| Formula | Symmetry | Method | Result | observed |
|---|---|---|---|---|
| Cs4BiBr3 | C2/m | r²SCAN+rVV10 | mean atomic volume 41.3 Å³/atom | - |
| Pb₂AlO₂(AsO₄) | Pmn2₁ | HSE06 | calculated smallest valence-to-conduction band separation at the same k-point 4.44 eV | - |
| KCl₃ | Pccm | r2SCAN | mean atomic volume 31.4 Å³/atom | - |
| Li5GaSe4 | I-42m | HSEsol | calculated smallest valence-to-conduction band separation at the same k-point 3.73 eV; ρ_calc 3.40 g/cm³; E_compound − E_competing phases 17 meV per atom | Li5GaSe4 (monoclinic Li5GaS4-type, P21/m): band gap = 3.2 eV (powder, diffuse reflectance spectroscopy) |